Simulation summary

compound  space group  case  theory  remark  result  measured
BaSrHf2O6  R3  -  GGA-PBEsol  -  min. optical phonon freq. at Γ (imag. as negative) 102.3 cm⁻¹; average electronic part of the relative permittivity 4.061; zero-frequency electronic refractive index (directional average) 2.015; birefringence Δn (ne − no) -0.085  -
cristobalite-like boron phosphate  -  under 8 GPa pressure  r²SCAN  -  cell volume per atom 9 Å³/atom  BPO4 (I-4) at ambient pressure: volume = 10.38 Å³/atom (diffraction)
LuIr  P63/mmc  -  PET-OMat-S (machine-learned potential)  -  K0 119 GPa  -
Ag3BiTe4  C2/m  -  r2SCAN+SOC  doubtful: it includes the strain energy of another functional's geometry  formation energy from the elements -0.1 eV atom⁻¹  -
La4Cu3Ge  Pmm2  (001)-plane biaxial strain: +1.6%  r²SCAN  -  density of states within about 0.2 eV of the Fermi energy 1.034 states/eV per atom  -
BiSbTe2S  P2/m  -  PET-MAD-S 1.6+D3(BJ) (machine-learned potential)  -  min. optical phonon freq. at Γ (imag. as negative) 39.35 cm⁻¹  -
Sn2CSi  C2  -  rev-vdW-DF2  -  density of states within about 0.2 eV of the Fermi energy 0.306 states/eV per atom  -
Ti2ZnSn  P4/mmm  with the lattice vectors of Ti2ZnAl  rMS-RPBEl  -  density of states within about 0.2 eV of the Fermi energy 0.800 states/eV per atom; mean Fermi speed 3.225 10⁵ m/s  -
Ti2GeC  R-3m  -  SevenNet-0 (machine-learned potential)  -  formation energy from the elements -0.9 eV atom⁻¹  -
half-Heusler ScAuSn  F-43m  -  GGA-PBEsol  -  min. optical phonon freq. at Γ (imag. as negative) 153.6 cm⁻¹; lattice thermal conductivity (κxx + κyy + κzz)/3 at 300 K 11.19 W/(m K); average lattice thermal conductivity of the isotopically pure crystal at 300 K 11.30 W/(m K)  thermal conductivity = 11 W/(m K) (polycrystal, 295 K, less the electrons' part, flash diffusivity with Dulong-Petit heat capacity)
GeHf2SiSb2  P-4m2  -  optB86b-vdW  -  cell volume per atom 20 Å³/atom  -
MnCo2Ga3  P4/mmm  (110)-plane biaxial strain: -3.6%  r²SCAN  -  calculated band gap 0.0 eV  -
zinc germanate  Cmmm  -  PBE0  -  min. optical phonon freq. at Γ (imag. as negative) 87.45 cm⁻¹  -
MoN  P63/mmc  +2.4% biaxial strain in the (11-20) plane  r2SCAN+SOC  -  density of states within about 0.2 eV of the Fermi energy 0.375 states/eV per atom; E_strained − E_unstrained 27.15 meV/atom; average in-plane stress (σxx + σyy)/2 (tensile > 0) 17.41 GPa  -
alpha-copper indium diselenide  -  -  GGA-PBEsol  -  min. optical phonon freq. at Γ (imag. as negative) 56.34 cm⁻¹; lattice thermal conductivity (κxx + κyy + κzz)/3 at 300 K 7.608 W/(m K); phonon thermal conductivity κph in the plane normal to c at 300 K 7.616 W/(m K); average lattice thermal conductivity of the isotopically pure crystal at 300 K 7.671 W/(m K)  thermal conductivity = 3.7 W/(m K) (chalcopyrite, 300 K), thermal conductivity = 5 W/(m K) (polycrystal, 295 K, less the electrons' part, laser flash)
cadmium germanium phosphide  P-4m2  -  GGA-PBEsol  -  min. optical phonon freq. at Γ (imag. as negative) 61.59 cm⁻¹; lattice thermal conductivity (κxx + κyy + κzz)/3 at 300 K 18.34 W/(m K); phonon thermal conductivity κph in the plane normal to c at 300 K 20.65 W/(m K); lattice thermal conductivity parallel to c (300 K) 13.72 W/(m K); average lattice thermal conductivity of the isotopically pure crystal at 300 K 19.99 W/(m K)  CdGeP2 (I-42d): thermal conductivity = 0.11 W/(cm K) (polycrystal, 298.2 K, n-type, stoichiometric)
Ba3Cu2Cd2As4  P-3m1  -  r²SCAN  -  formation energy from the elements -0.9 eV atom⁻¹  -
Pt5Se6Te4  P3m1  at 2 GPa  HSE06+D3(BJ)  -  calculated band gap 0.0 eV  -
Ti2GaS  R3m  -  GGA-PBEsol  -  Debye temperature from elastic constants 461.0 K  -
Sc2ZnSnO6  R3  [0001] axis strained uniaxially by +2%  evGW0@r2SCAN  -  calculated minimum direct band gap 5.298 eV  -
Sr2AuO2Cl  R-3m  -  r²SCAN  without LO-TO splitting  top zone-centre optical mode 598 cm⁻¹  -
Mg3Nb2O8  R-3m  -  r²SCAN  -  total (electronic + ionic) dielectric constant 8  -
lithia  Fm-3m  (110)-plane biaxial strain: -1.5%  r²SCAN  -  cell volume per atom 8 Å³/atom  unstrained Li2O (Fm-3m): volume = 8.18 Å³/atom (diffraction)
Nb3Zn  Pm-3m  -  HSE06  doubtful  mean Fermi speed 3.837 10⁵ m/s  -
MgHgSnPbP4  I-4  -  GGA-PBEsol  -  Debye temperature from elastic constants 243.4 K  -
Ba4MgZn3Ge4  I-42m  -  HSE06  -  formation energy from the elements -0.5 eV atom⁻¹  -
In6SbPTe4  C2/m  -  GGA-PBEsol  -  density of states within about 0.4 eV of the Fermi energy 0.311 states/eV per atom; Voigt–Reuss–Hill shear modulus 26.00 GPa; Hill-averaged Young's modulus 67.27 GPa; Poisson's ratio from the Hill-averaged bulk and shear moduli 0.294; isotropic aggregate VP 3.595 km s⁻¹; vt (polycrystal) 1.943 km s⁻¹  -
MgHf2Au3  P4/mmm  -  r²SCAN  -  density of states within about 0.2 eV of the Fermi energy 0.724 states/eV per atom  -
Hg2Zn3SSe4  R3m  -  HSE06  -  formation energy from the elements -0.6 eV atom⁻¹  -
ordered ZnSe0.8Te0.2  R3m  -  HSE06  without LO-TO splitting  top zone-centre optical mode 239 cm⁻¹  -
CoTe5  P2/m  under 2 GPa pressure  HSE06  without LO-TO splitting  top zone-centre optical mode 241 cm⁻¹  -
NdCoSi3  I4mm  -  GGA-PBEsol  -  formation energy from the elements -0.8 eV atom⁻¹  -